Simulation summary

Task: estimate the DFT-PBEsol result for Y3RuAu2 in P4/mmm.
Answer: K_0 105 GPa

Q: What does DFT-r2SCAN give for WSe3 in Pm-3m (+2.4% equibiaxial strain in (001), other strain components zero) (remark: doubtful)?
A: The lowest zone-center optical phonon frequency (negative if imaginary) is -104.7 cm-1.

Q: What does DFT (LDA) give for Nb2Os in P-3m1?
A: The density of states N(E) averaged over approximately E_F ± 0.2 eV is 0.454 states/eV per atom.

Q: What does DFT (LDA) give for BaZn2P2 in P-3m1 (lattice parameters set to SrZn2P2 values) (remark: doubtful: the gap is so narrow that the bands may be inverted)?
A: The directionally averaged hole effective mass (harmonic mean) is 0.190 m_e.

Task: estimate the DFT-r2SCAN result for BaHfN2 in I-42d.
Answer: volume per atom 19.1 Å^3/atom

Q: What does DFT-HSE06 give for SrAg2SiS3Se in P1 (on the lattice of BaAg2SiS3Se) (remark: doubtful)?
A: The lowest zone-center optical phonon frequency (negative if imaginary) is 15.01 cm-1.

Task: estimate the vdW-DF-cx result for TiAuIn2 in P4/mmm.
Answer: calculated E_gap 0.00 eV

Q: What does DFT-PBEsol give for MgSc3Co2 in P4/mmm (remark: doubtful: two programs disagree under PBEsol)?
A: The density of states N(E) averaged over approximately E_F ± 0.4 eV is 0.684 states/eV per atom and the maximum site-projected spin moment is 0.497 μ_B.

Q: What does N12 give for ScYTa2O8 in P2?
A: The average high-frequency dielectric constant is 4.739 and the polarization-averaged long-wavelength refractive index is 2.177.

Task: estimate the BEEF-vdW result for Sr3InO in Pm-3m.
Answer: volume per atom 29.2 Å^3/atom

Task: estimate the optB88-vdW result for La4Cu2AuGe in Pmm2 (remark: doubtful: it includes the strain energy of another functional's geometry).
Answer: formation energy from the elements -0.46 eV atom⁻¹

Task: estimate the DFT-r2SCAN result for GaAlN2 in Cm.
Answer: mean distance d_avg of the 4 nearest atoms from the N site 1.920 Å

Task: estimate the DFT-PBEsol result for SbInO3 in Pna21.
Answer: formation energy from the elements -1.42 eV atom⁻¹

Task: estimate the DFT-r2SCAN result for Cd2BeZnS2Se2 in Pm.
Answer: calculated E_gap 2.07 eV

Task: estimate the DFT-PBEsol result for SbRh3 in Pm-3m (lattice parameters set to VRh3 values).
Answer: electron-phonon resistivity at 300 K 11.5 μΩ cm

Task: estimate the DFT-r2SCAN result for GaAl2SbP2 in Cm.
Answer: mass density 3.691 g cm⁻³, mean nearest-neighbour (NN) spacing 2.413 Å, length of lattice vector a 13.34 Å, b 4.023 Å, lattice parameter c 5.694 Å and lattice parameter β (conventional cell) 115.2 deg

Q: What does HSE12 give for ScPtAgIn in F-43m?
A: The calculated E_gap is 0.00 eV.

Task: estimate the revTPSS result for La3Au3SbP2H3 in R3 (remark: doubtful: it includes the strain energy of another functional's geometry).
Answer: formation energy from the elements -0.76 eV atom⁻¹

Task: estimate the vdW-DF result for scheelite-type BaMoO4 (-1.5% biaxial strain parallel to (001)).
Answer: calculated E_gap 3.81 eV
When unstrained BaMoO4 (scheelite, I41/a) is measured, the optical gap is 4.5 eV (powder, ball-milled 5 h at 500 rpm, crystallite size 24 nm, UV-Vis absorption).

Task: estimate the RPA@r2SCAN result for TaV3Pt4 in I4/mmm.
Answer: enthalpy of mixing ΔH_mix from the P4/mmm end members VPt and TaPt 0.789 meV/atom

Task: estimate the MACE-MPA-0 (machine-learned potential) result for SrPdP in I41md (-0.5% strain applied along the [100] axis).
Answer: volume per atom 22.0 Å^3/atom

Task: estimate the DFT-HSE06 result for In3Al3Sb2As4 in P3m1 (-2% biaxial strain in the (11-20) plane).
Answer: calculated lowest direct band-gap energy E_dir 0.913 eV, energy difference ΔE with respect to the unstrained lattice 8.629 meV/atom and average of the two in-plane principal stresses (tension taken as positive) -2.519 GPa

Q: What does PET-OMat-S+D3(BJ) (machine-learned potential) give for rock salt NaF in Fm-3m (+3% biaxial strain parallel to (111))?
A: The energy difference ΔE with respect to the unstrained lattice is 6.001 meV/atom and the average of the two in-plane principal stresses (tension taken as positive) is 2.589 GPa.

Q: What does DFT (LDA) give for Ag2ZnSiS4 in I-4 (+0.8% strain applied along the [110] axis)?
A: The calculated lowest direct band-gap energy E_dir is 1.555 eV.
In experiments on unstrained Ag2ZnSiS4 (monoclinic, Pc), the band gap is 3.28 eV (direct).

Task: estimate the DFT-PBEsol result for CaAsO2Cl in P21/m.
Answer: formation energy from the elements -2.06 eV atom⁻¹

Task: estimate the SevenNet-l3i5 (machine-learned potential) result for Li2MgCl4 in Cmmm.
Answer: Hill shear modulus 14.59 GPa, Hill Young's modulus E_H 36.40 GPa, Poisson's ratio (Voigt–Reuss–Hill average) 0.247, isotropic aggregate V_P 4.530 km s⁻¹, speed of sound (shear waves, polycrystal) 2.624 km s⁻¹ and θ_D from elastic constants 318.6 K

Task: estimate the DFT-HSE06 result for LaScF6 in Fm-3m.
Answer: volume per atom 20.7 Å^3/atom

Task: estimate the DFT-HSE06 result for Ca3Ta2O8 in C2/m (lattice parameters set to Ca3V2O8 values).
Answer: calculated lowest direct band-gap energy E_dir 5.920 eV

Task: estimate the DFT-PBEsol result for Y2AlGaW2O12 in P-3.
Answer: static relative permittivity 17.2

Task: estimate the EAM (force field) result for Au3Ag2 in C2/m (-1.2% biaxial strain in the (001) plane).
Answer: energy difference ΔE with respect to the unstrained lattice 1.933 meV/atom and average of the two in-plane principal stresses (tension taken as positive) -1.582 GPa

Q: What does optB88-vdW give for awaruite (Ni3Fe) (+1.2% biaxial strain parallel to (001))?
A: The net spin moment is 1.16 μB per atom.
When unstrained Ni3Fe (Pm-3m) is measured, the saturation moment per atom is 1.183 μB (magnetic induction).

Q: What does MEAM (force field) give for Cr2Co in Fd-3m (-1.5% biaxial strain parallel to (111)) (remark: without LO-TO splitting)?
A: The highest optical phonon frequency at Γ is 823 cm-1.